Simulation summary

hexagonal Ti2Se (P63/mmc) / PBEsol+DMFT / long-time d-shell moment in the paramagnet (maximum over sites) 0.144 μ_B / maximum instantaneous local moment of a d shell 1.632 μ_B / QP mass enhancement 1.218
cubic BaAsO3 (Fm-3m) / r²SCAN+rVV10 / V/N 12.9 A^3/atom
trigonal NbVN (P31m) / r²SCAN+rVV10 / enthalpy of formation -1.10 eV atom⁻¹
cubic NaCdBi (F-43m) / hybrid DFT (HSE06) / calculated bandgap 0.00 eV
orthorhombic V3Mn6AlGa2 (Immm) / DFT (LDA) (remark: doubtful: it includes the strain energy of another functional's geometry) / enthalpy of formation 0.00 eV atom⁻¹
SnP3 (R-3m) / DFT-PBEsol / elastic tensor component C33 50.47 GPa / elastic tensor component C44 31.38 GPa / polycrystalline Poisson's ratio ν (Hill average) 0.267 / isotropic aggregate VP 4.532 km s⁻¹ / transverse acoustic velocity vT in polycrystalline form 2.554 km s⁻¹ / Debye characteristic temperature from elastic data 310.2 K
orthorhombic LuRhPtAu (Pmmm) / SCAN+rVV10 / density of states within about 0.2 eV of the Fermi energy 0.727 states/eV per atom / mean magnitude of the group velocity on the Fermi surface 3.570 10⁵ m/s
β-gallium nitride / DFT-PBEsol / V/N 11.4 A^3/atom; vs experiment: GaN (P63mc): volume 11.52 Å³/atom (diffraction)